Calculated properties

* CrCdTlBr6 [P312, trigonal]: rMS-RPBEl highest spin moment of any atom 2.985 Bohr magnetons
* CoCl2 [Fm-3m]: rev-vdW-DF2 (remark: not the ground state) highest spin moment of any atom 2.446 Bohr magnetons, relative energy vs. the R-3m polymorph 337.0 meV per atom [experimental value: CoCl2 (rhombohedral, R-3m): ordered moment = 3.1 μB (for Co, neutron diffraction)]
* MoRb2OCl5 [I4mm, tetragonal], -1% biaxial strain in the (110) plane: DFT (PBEsol) highest spin moment of any atom 0.808 Bohr magnetons, E_strain 0.468 meV per atom, mean biaxial stress (tension positive) -0.219 GPa
* U3Sb4 [I-43d], +0.8% biaxial strain in the (111) plane: DFT (PBEsol) highest spin moment of any atom 1.864 Bohr magnetons, E_strain 1.418 meV per atom, mean biaxial stress (tension positive) 1.115 GPa [experimental value: unstrained U3Sb4 (Th3P4 type, I-43d): ordered moment = 2.36 μB (for U, U5-6 sites, net moment along [001])]
* NbGd3O7 [C222_1, orthorhombic], +1.5% shear strain between [010] and [100]: DFT (PBEsol) highest spin moment of any atom 6.778 Bohr magnetons, E_strain 0.642 meV per atom, τ 0.997 GPa
* nickel tungstate (NiWO4) [P2/c, monoclinic], at 6 GPa: DFT (PBEsol) highest spin moment of any atom 1.485 Bohr magnetons [experimental value: NiWO4 (P2/c) at ambient pressure: ordered moment = 2.25 μB (single crystal, for Ni, single-crystal neutron diffraction)]
* ZnPd6Cr [P4/mmm, tetragonal], spins parallel: DFT (PBEsol) highest spin moment of any atom 2.392 Bohr magnetons, mean density of states in a window of roughly ±0.4 eV centred on E_F 1.049 states/eV per atom, near-E_F spin polarization 30.93 %
* MnC18N5H16O4 [P-1, triclinic]: rev-vdW-DF2 highest spin moment of any atom 3.483 Bohr magnetons